Calculated properties

- orthorhombic Ba2 N3 Re1 (space group Cmce), (010)-oriented surface: DFT (r2SCAN) E_surf 0.4 J/m²
- NaSnN (space group P63mc): HSE06+D3 volume per atom 16 Å³/atom [expt.: volume 17.44 Å³/atom (220 K, diffraction)]
- triclinic Cu8 In1 Nb4 O32 Sr8 Y3 (space group P1): DFT (r2SCAN) max. atomic moment 0.52 Bohr magnetons, saturation magnetization 0.00 T
- triclinic Hf15 Ni1 O32 (space group P1): DFT (r2SCAN) calculated band gap 1.5 eV
- monoclinic Ba3 F3 N1 (space group P2₁/m): DFT (r2SCAN) formation enthalpy -2.9 eV/atom
- cubic Ca₄Al₆O₁₃ (tetracalcium trialuminate) (space group I4̄3m): a hybrid's calculation of manganese's light (HSE06 ΔSCF on r²SCAN+U's structure, scaled to measurement) photon energy of Mn(II) emission 2.46 eV
- monoclinic Br16 Cl8 Mo7 Te1 (space group Cm): r²SCAN+U+rVV10 formation enthalpy -0.9 eV/atom
- IrAl15Bi8As8 (space group C2): r²SCAN+rVV10 net spin moment 0.0 μB/atom
- Sc2GeTe4 (space group Fd-3m): r²SCAN+rVV10 formation enthalpy -1.0 eV/atom
- ZnIn2SnAs4 (space group I-42m), Sn vacancy: the study of a defect in DD-RSH-CAM (with r²SCAN+rVV10's lattice and size correction) donor level below the CBM (DD-RSH-CAM) 0.45 eV, deepest defect level from the nearest band edge (DD-RSH-CAM) 0.25 eV
- tetragonal Bi2 O1 S2 (space group P4/nmm), interstitial nickel atom: the study of a defect (r²SCAN+rVV10, against HSE06's band edges) formation energy of the defect with the Fermi level at mid-gap, under growth conditions that favour it 0.29 eV, interstitial formation energy at mid-gap (elemental reference) 0.03 eV
- hexagonal Ge2 Ni3 Y1 (space group P6/mmm): DFT (r2SCAN) bulk modulus 147 GPa
- rhombohedral ordered W₀.₈₇₅Mo₀.₁₂₅ (space group R3̄m), interstitial hydrogen atom: DFT (r2SCAN) H binding energy (one added atom) -0.78 eV, change in cell volume induced by one extra hydrogen atom 2.8 Å^3, change in total magnetization of the cell upon insertion of one H atom 0.00 Bohr magnetons
- Li16Tl15MgZn16S32 (space group P1): r²SCANh (remark: the magnetic order is undecided) net spin moment 0.0 μB/atom
- triclinic F48 Hf8 Sb1 Zn7 (space group P1̄): DFT (r2SCAN) (remark: the magnetic order is undecided) net spin moment 0.0 μB/atom
- rhombohedral Cd6 In1 Li12 (space group R3̄): DFT (r2SCAN) density ρ 4.13 g/cm^3, energy relative to the most stable decomposition products 17 meV/atom, cohesive energy (E_coh) 1.69 eV/atom, density of states at the Fermi energy 0.29 per eV per atom
- tetragonal As3 Ga4 Se1 (space group I4̄2m): r²SCAN+rVV10 volume per atom 24 Å³/atom
- trigonal As2 Sr1 Zn2 (space group P3̄m1): the study of doping limits (r²SCAN+rVV10, against HSE06's band edges) EC − EF at the n-type doping limit 0.04 eV, E_pin(p-type) − E_VBM -0.96 eV
- orthorhombic SrMoO₃ (strontium molybdate(IV)) (space group Imma): DFT (r2SCAN) formation enthalpy -2.6 eV/atom [expt.: SrMoO3 (Pm-3m): formation enthalpy -306 kcal/mol (298 K)]
- hexagonal Ca2 Cl1 Co2 (space group P6₃/mmc): DFT (r2SCAN) density ρ 3.67 g/cm^3, energy relative to the most stable decomposition products 38 meV/atom, cohesive energy (E_coh) 3.77 eV/atom, density of states at the Fermi energy 0.27 per eV per atom
- GdCuAl (space group P-62m): DFT (r2SCAN) volume per atom 19 Å³/atom
- Rb4CdP2 (space group R-3m): QSGW with the vertex vertex-corrected QSGW band gap 2.01 eV, lowest direct QP bandgap (QSGW incl. vertex correction) 2.17 eV
- ZnBeTe2 (space group I-42d): r²SCAN+rVV10 formation enthalpy -0.5 eV/atom
- monoclinic Sn₂O₃ (tin sesquioxide) (space group P2₁/c), ion: O, by: vacancy, directions: 1: r²SCAN (on a learned potential's structures, which DFT didn't relax again where its forces were small, with any size correction from that potential's own relaxations) O vacancy migration barrier along the lowest-energy path 0.90 eV